C2H8CuMoN2O4 (P21/c): theory against experiment

Volume. Calculations give 9.07 Å³/atom with r2SCAN+rVV10. Measurements give 9.54 Å³/atom (303 K, diffraction).